First-principles data

ordered ZnS₀.₅Te₀.₅ (P3m1) ((0001) in-plane biaxial strain of +3%) was studied in GGA-PBEsol, where its shear modulus (Hill average) equals 24.99 GPa, its Young's modulus (Hill average) equals 64.23 GPa, its elastic constant C11 equals 80.50 GPa, its elastic constant C12 equals 33.43 GPa and its elastic constant C13 equals 29.21 GPa.
Pb2SnSe2Te (I4/mmm) was studied in DFT-LDA (remark: without LO-TO splitting), where its highest zone-center phonon equals 112 cm-1.
ZnTe (F-43m) was studied in GGA-PBEsol (remark: without LO-TO splitting), where its highest zone-center phonon equals 182 cm-1. As measured, it has a highest zone-centre phonon of 177 cm⁻¹ (zinc blende, single crystal, 300 K, off-resonance Raman).
TiWN₂ (P6̄m2) was studied in GGA-PBEsol (remark: without LO-TO splitting), where its highest zone-center phonon equals 627 cm-1.
Li₂AlZn (F4̄3m) ((1+1) SL) was studied in GGA-PBE, where its density of states within about 0.4 eV of the Fermi level equals 0.234 states/eV per atom, its shear modulus (Hill average) equals 40.88 GPa, its Young's modulus (Hill average) equals 95.65 GPa, its highest zone-centre vibration of the computed cell equals 422.0 cm⁻¹, its Poisson's ratio (Hill average) equals 0.170 and its longitudinal speed of sound in a polycrystal equals 5.911 km/s.
KYS₂ (R3̄m) was studied in GGA-PBEsol, where its hole mass (harmonic mean over directions) equals 0.539 m_e, its shear modulus (Hill average) equals 30.01 GPa, its Young's modulus (Hill average) equals 74.22 GPa, its elastic constant C11 equals 96.46 GPa and its elastic constant C12 equals 25.86 GPa.
ScB₂ (P6/mmm) (at the lattice parameters of YB₂) was studied in GGA-PBEsol, where its density of states within about 0.2 eV of the Fermi level equals 0.371 states/eV per atom, its mean Fermi velocity equals 5.527 10⁵ m/s, its shear modulus (Hill average) equals 126.4 GPa, its Young's modulus (Hill average) equals 259.9 GPa, its elastic constant C11 equals 321.4 GPa and its elastic constant C12 equals 7.60 GPa. As measured, unstrained ScB2 (P6/mmm) has a Young's modulus of 480 GPa (experiment quoted from Levchenko et al.).
ordered Ga₀.₅Al₀.₅N (R3̄m) (+0.8% uniaxial strain parallel to [0001]) was studied in GGA-PBEsol, where its mean transverse strain equals -0.088 %.
Within GW (G0W0@LDA), Li3Sb (Fm-3m) (+1.8% shear strain between [001] and [110]) is found to have a computed band gap of 1.27 eV. Experimentally, unstrained Li3Sb (β, Fm-3m) has a band gap of 1.25 eV.
HfZrCSi (P4/mmm) was studied in PET-OMat-S (machine-learned potential) (remark: without LO-TO splitting), where its highest zone-center phonon equals 446 cm-1.
hexagonal Na₃Sb (P6₃/mmc) ((0001) in-plane biaxial strain of -1%) was studied in r2SCAN meta-GGA, where its electron effective mass equals 0.12 m_e.
half-Heusler ScNiSb was studied in HSE06 hybrid DFT, where its computed band gap equals 0.42 eV. Experimentally, it has a band gap of 0.38 eV (Arrhenius fit of resistivity).
RhPtAl₂ (P4/mmm) was studied in GGA-PBEsol (remark: without LO-TO splitting), where its highest zone-center phonon equals 389 cm-1.
TiPtSi (F4̄3m) was studied in GGA-PBEsol, where its density equals 9.052 g/cm³, its mean distance to the nearest neighbour equals 2.528 Å, its lattice constant a equals 5.837 Å and its mean distance from the Ti site to its 4 nearest neighbours equals 2.528 Å.
RuSe2 (Pa-3) (at 3 GPa) was studied in GLLB-SC, where its computed smallest direct gap equals 1.245 eV.
vacancy-ordered double perovskite Rb2SnCl6 (Fm-3m) was studied in GGA-PBE (remark: doubtful), where its hole mass (harmonic mean over directions) equals 1.554 m_e.
LiInO₂ (I4₁/amd) ((001) in-plane biaxial strain of +2%) was studied in GGA-PBEsol, where its volume equals 11.0 Å³/atom.
Within GGA-PBEsol, Hf₂ZrC₂N (P3̄m1) (at the lattice parameters of Hf₂TaC₂N) is found to have a mean distance to the nearest neighbour of 2.236 Å and a mean distance from the Zr site to its 6 nearest neighbours of 2.294 Å.
YZrB₄ (Pmmm) was studied in GGA-PBE, where its volume equals 11.1 Å³/atom.
Within GGA-PBEsol, PtRu2 (P-3m1) is found to have a resistivity times mean free path, ρλ (in the basal plane) of 3.866 10⁻¹⁶ Ω m² and a resistivity times mean free path, ρλ (along c) of 8.274 10⁻¹⁶ Ω m².
NaH (Fm-3m) was studied in GGA-PBE, where its computed band gap equals 3.76 eV.
Sn₂CuIn (P6̄m2) was studied in revPBE, where its computed band gap equals 0.00 eV.
Within DFT-LDA, LuPd₂Pb (Fm3̄m) (at the lattice parameters of LuPd₂Sn) is found to have a density of states within about 0.2 eV of the Fermi level of 0.420 states/eV per atom and a mean Fermi velocity of 6.098 10⁵ m/s.
LaAl₃ (P6₃/mmc) was studied in GGA-PBE (remark: doubtful), where its density of states within about 0.2 eV of the Fermi level equals 0.552 states/eV per atom.